Computed values

We ran r2SCAN+D3(BJ) on NbOCl3 (P42/mnm) (-3.6% biaxial strain in the (001) plane, other dimensions held) and found that its mean nearest-neighbour distance is 2.181 Å, its minimum first-shell distance around Cl is 2.268 Å and its longest Cl bond length in the first coordination shell is 2.547 Å.
We ran PBEsol on In3SbBi2 (Pmm2) and found that its longest Sb bond length in the first coordination shell is 3.032 Å.
When gallium(III) arsenide (strained +4.5% in shear between [110] and [001]) is calculated with PBEsol, the E(ε) − E(0) is 7.702 meV per atom and the shear stress is 2.385 GPa.
When CaF2 (fluorite, Fm-3m) is measured, the highest zone-centre phonon is 323 cm⁻¹ (single crystal, 300 K, Raman spectroscopy). We ran PBEsol on calcium fluoride (P4/mmm) (remark: without LO-TO splitting) and found that its maximum zone-center phonon frequency (no LO-TO splitting) is 342 1/cm.
When L12 PtFe3 (Pm-3m) is calculated with PBE (remark: without LO-TO splitting), the maximum zone-center phonon frequency (no LO-TO splitting) is 270 1/cm.
When SmRh2InBi (I4mm) is calculated with PET-OMat-S (machine-learned potential), the min. optical phonon freq. at Γ (imag. as negative) is 42.90 1/cm.
We ran LDA on ordered Ta0.5Nb0.5N (C2/m) ((001) biaxial strain, ε = +1.5%) and found that its DOS near EF (about ±0.2 eV) is 0.194 states/eV per atom.
We ran rev-vdW-DF2 on WCrS2Se2 (P3m1) (remark: doubtful: the gap is so narrow that the bands may be crossed or inverted) and found that its calculated E_gap is 0.1 eV.
When Zn3InGaO6 (R3m) is calculated with PBEsol, the ΔEf is -1.6 eV atom⁻¹.
We ran PBE on Sr2Zr2Sb3Cl3 (Amm2) and found that its ΔEf is -1.2 eV atom⁻¹.
When cubic perovskite lanthanum aluminum oxide is calculated with optB86b-vdW, the min. optical phonon freq. at Γ (imag. as negative) is 157.9 1/cm.
When Pb3Ti2SnO9 (Pm) is calculated with PBEsol (remark: doubtful), the hole effective mass mh* harmonically averaged over directions is 0.572 m₀.